Formula, Space group, Case, Method, Result, experiment
YSc2BN4, "Cm, monoclinic", at p = 6 GPa, PBEsol, a 11.59 Å; b-axis lattice constant 3.136 Å; unit cell dimension c 4.855 Å; density ρ 4.626 g/cm^3; mean distance to the closest neighbouring atom 1.849 Å; mean first-shell distance at the Sc site 2.124 Å, -
ZrSi2O6, C2, -, SevenNet-l3i5 (machine-learned potential), average volume per atom 17 Å^3/atom, -
ordered Ga0.5InAl0.5O3, "R3, rhombohedral", -, PBEsol, average volume per atom 11 Å^3/atom, -
Sr3Fe2O6, "I4/mmm, tetragonal", -, MS2, calculated band gap Eg 0.0 eV, -
Ge5STe4, I4/mmm, -, PET-MAD-S 1.6 (machine-learned potential), E_f 0.0 eV per atom, -
Na2ZnSnO4, "P1, triclinic", -, PBEsol, average volume per atom 12 Å^3/atom, -
1T-NbSe2, -, -, GFN1-xTB (tight binding), calculated band gap Eg 0.0 eV, "NbSe2 (P63/mmc): band gap 0 eV (a metal, no gap)"
In2TeSe, R3m, -, PBE+D3(BJ), a 4.189 Å; unit cell dimension c 50.74 Å; density ρ 5.636 g/cm^3; mean distance to the closest neighbouring atom 2.755 Å, -
ordered Zr0.5Hf0.5GeSi, "C2, monoclinic", "uniaxial ε_[001] = -2.25%, ε⊥ = 0", PBEsol, mean distance to the closest neighbouring atom 2.634 Å; shortest Si–neighbor distance in the first coordination shell 2.625 Å; longest Si bond length in the first coordination shell 3.418 Å, -
HfSnTe4, -, 2D form, MS2, calculated band gap Eg 0.0 eV, -
HFeSe2, "Pnnm, orthorhombic", "biaxially strained by +2% in the (001) plane, cell otherwise fixed", PBE, mean distance to the closest neighbouring atom 1.905 Å; shortest Fe–neighbor distance in the first coordination shell 2.429 Å; longest Fe bond length in the first coordination shell 2.493 Å, -
B2 AlPd, "Pm-3m, cubic", "uniaxial ε_[110] = +1.6%, ε⊥ = 0", MEAM (force field), lowest ω_opt(Γ) (< 0 if imaginary) 241.3 cm⁻¹, -